Crystal, Space group, Case, Method, Remark, Result, experimental value
Y₄Ga₂Al, R-3m, -, HSE06, -, softest optical mode frequency at q = 0 (negative if unstable) 79.89 1/cm, -
DyRuAsO, P4/nmm, on the lattice of LaRuAsO, PBEsol, -, D(E) averaged from about 0.2 eV below to about 0.2 eV above EF 2.128 states/eV per atom; degree of spin polarisation around EF -84.20 %; maximum site-projected spin moment 4.699 μ_B, "DyRuAsO (Pmmn): ordered moment = 7.6 μB (for Dy, give or take 0.1, at 1.5 K, by neutron diffraction, on a polycrystal)"
Na₂AcYS₄, P2/m, -, M06-SX, -, calculated minimum vertical band gap 3.726 eV, -
BeZnS₂, P3m1, -1% uniaxial strain along [1-100], PBEsol0, -, calculated minimum vertical band gap 4.986 eV, -
Sr₂AgAuBi₂, Cm, -, r2SCAN+D4, doubtful: it includes the strain energy of another functional's geometry, formation energy referenced to the P63mc phases of SrAuBi and SrAgBi 2.970 meV atom⁻¹, -
In₃GaNAs₃, R3m, -, HSE06, -, D(E) averaged from about 0.2 eV below to about 0.2 eV above EF 0.085 states/eV per atom, -
Ti₆ZnSb₂, P-62m, -, optB86b-vdW, -, calculated bandgap 0.00 eV, -
Cd4SnTe5, R-3m, on the lattice of Pb4SnTe5, BLYP, -, calculated bandgap 0.00 eV, -
AgHg₂GaTe₄, I-42m, "+2.4% biaxial strain in the (001) plane, other dimensions held", PBEsol, -, softest optical mode frequency at q = 0 (negative if unstable) 29.10 1/cm, -
Ti4NiPd, Cmmm, -, HSE06, -, D(E) averaged from about 0.2 eV below to about 0.2 eV above EF 0.508 states/eV per atom; shear modulus (VRH average) 68.56 GPa; Young's modulus (Voigt–Reuss–Hill average) 179.4 GPa; ν (Hill average) 0.308; longitudinal sound velocity vl (polycrystalline) 6.167 km/s; vt (polycrystal) 3.247 km/s, -
CaMg2P2O8, P-3, -, PBEsol, -, bulk modulus B 88 GPa, -
Ba₂CoPdN, P4/mmm, -, LDA, -, D(E) averaged from about 0.4 eV below to about 0.4 eV above EF 0.511 states/eV per atom, -
Ir₂Zn₃, P-3m1, -, HSE06, -, enthalpy of formation -0.07 eV atom⁻¹, -
CaF2-type PtAl₂, -, -2.4% uniaxial strain along [111], r2SCAN, -, softest optical mode frequency at q = 0 (negative if unstable) 238.2 1/cm, -
BeS2, Pa-3, -, HSE06, -, atomic volume 13.9 Å³ per atom, -
YSH, P6₃/mmc, +2% biaxial strain in the (11-20) plane, LDA, without LO-TO splitting, highest phonon wavenumber at q = 0 (without LO–TO splitting) 1261 1/cm, -